Al6InN7 (R3m, #160) (uniaxial [0001] strain of +0.5%) was studied in SevenNet-0+D3(BJ) (machine-learned potential), where its average volume per atom equals 11.2 Å³/atom. CsOsF6 (cesium hexafluoroosmate(V)) (R-3, #148) (uniaxial [1-100] strain of -3%) was studied in r2SCAN+D3(BJ)-ATM, where its calculated E_gap equals 2.11 eV. Within PBEsol, Zn2Pt4Y3Ca (C2, #5) is found to have a Θ_D (elastic) of 244.3 K. Rb3SeO4H (P-43m) (on the lattice of Cs3SeO4H) was studied in PBEsol (remark: without LO-TO splitting), where its highest optical phonon frequency at Γ equals 799 cm-1. ZrCs2Br3Cl3 (P1, #1) was studied in r2SCAN+rVV10, where its average volume per atom equals 32.4 Å³/atom. Within PBEsol, GaCo2Ti (Fm-3m, #225) (under biaxial strain of +3% in the (001) plane) (remark: without LO-TO splitting) is found to have a highest optical phonon frequency at Γ of 288 cm-1. RbAsS2 (Cc) was studied in HSE06, where its calculated minimum direct band gap equals 2.853 eV. MgSeO4 (magnesium selenate) (I-4, #82) (under biaxial strain of +1.5% in the (001) plane) was studied in PBE0+SOC, where its calculated minimum direct band gap equals 7.055 eV. AlNiCoNb (F-43m, #216) was studied in mBEEF, where its average DOS within approximately ±0.2 eV of the Fermi level equals 0.640 states/eV per atom, its average v_F equals 3.091 10⁵ m/s, its spin polarization around the Fermi energy equals -48.66 % and its largest on-site spin moment equals 1.469 μB. Within TM, Li2TiO3 (lithium metatitanate) (Imm2, #44) is found to have an average volume per atom of 8.6 Å³/atom. When Li2TiO3 (C2/c) is measured, the volume is 8.86 Å³/atom (diffraction). BiIn4Sb3 (P-43m, #215) was studied in LDA, where its average volume per atom equals 34.0 Å³/atom. LiInS2 (lithium thioindate) (R-3m, #166) was studied in r2SCAN+rVV10, where its electron effective mass m* equals 0.46 mₑ. NiTiSi2 (P4/nmm, #129) was studied in LDA, where its average DOS within approximately ±0.2 eV of the Fermi level equals 0.694 states/eV per atom. RbK2Cu3Cl6 (C2/m) was studied in r2SCAN, where its average volume per atom equals 36.9 Å³/atom. Mn5Al3 (Im-3m) was studied in r2SCAN, where its net magnetic moment μ equals 2.10 μB per atom. GaBr2I (P63/mmc, #194) (under biaxial strain of -1.5% in the (11-20) plane) was studied in PBEsol (remark: without LO-TO splitting), where its highest optical phonon frequency at Γ equals 203 cm-1. Within LDA, Y6SbO12 (R-3) is found to have an average volume per atom of 13.1 Å³/atom. PbHgLi2O4 (I-42m, #121) was studied in GW (G0W0@HSE06), where its calculated E_gap equals 1.98 eV. Within PET-OMAD-S (machine-learned potential), Ga2InAgLa (Imm2, #44) is found to have an isotropic shear modulus μ (Hill approximation) of 29.43 GPa, an E_VRH of 77.58 GPa, a ν_H of 0.318, a polycrystalline longitudinal elastic wave velocity v_l of 3.784 km/s, a shear sound speed (polycrystalline) of 1.955 km/s and a Θ_D (elastic) of 233.9 K. SnHgK2Se4 (I-42m, #121) (under biaxial strain of -3% in the (001) plane) was studied in r2SCAN, where its strain energy per atom equals 8.745 meV atom⁻¹ and its average in-plane normal stress (+ tensile, − compressive) equals -1.706 GPa. Within r2SCAN+rVV10, NiPtMo2 (P4/mmm, #123) (remark: doubtful) is found to have an average DOS within approximately ±0.2 eV of the Fermi level of 0.849 states/eV per atom and an average v_F of 3.130 10⁵ m/s. Within PBEsol, CsMgAs (P4/nmm) is found to have an average volume per atom of 30.2 Å³/atom. ordered Ga0.5Al1.5BAs3 (P3m1, #156) was studied in PBEsol (remark: doubtful), where its κ_ph ∥ c at 300 K equals 14.27 W/(m·K). MnZn2CoSe4 (P-42m) (-0.75% uniaxial strain along [001]) was studied in HSE06, where its lowest optical phonon frequency at Γ (imaginary shown as negative) equals 65.04 cm-1. ordered RbAuSe0.5Te0.25S0.25 (Imm2, #44) was studied in r2SCAN+SOC, where its average volume per atom equals 33.7 Å³/atom. Al10TaW (P312, #149) was studied in HSE06, where its average DOS within approximately ±0.4 eV of the Fermi level equals 0.244 states/eV per atom. CdSiBi2 (I-42d, #122) (ε = +2% along [100], all other strain components zero) was studied in sX-LDA, where its calculated E_gap equals 0.00 eV. Within HSE06, CGe9Si2 (P3m1, #156) (remark: doubtful: it includes the strain energy of another functional's geometry) is found to have a ΔH_f of 0.27 eV/atom. Within SOGGA, Li6PO5Br (F-43m, #216) is found to have an average volume per atom of 10.8 Å³/atom. Within r2SCAN, Sr5BaSe3Te3 (Cm, #8) is found to have a static k value of 11.0. PbCa2Te3 (P-3m1, #164) was studied in PET-OMAD-S (machine-learned potential), where its average volume per atom equals 32.1 Å³/atom. Within PBEsol, NaCa2PO (P4/mmm) is found to have a hole effective mass (harmonic mean over directions) of 0.223 mₑ, an isotropic shear modulus μ (Hill approximation) of 50.54 GPa, an E_VRH of 120.7 GPa, a c11 of 146.6 GPa and a c12 of 39.83 GPa.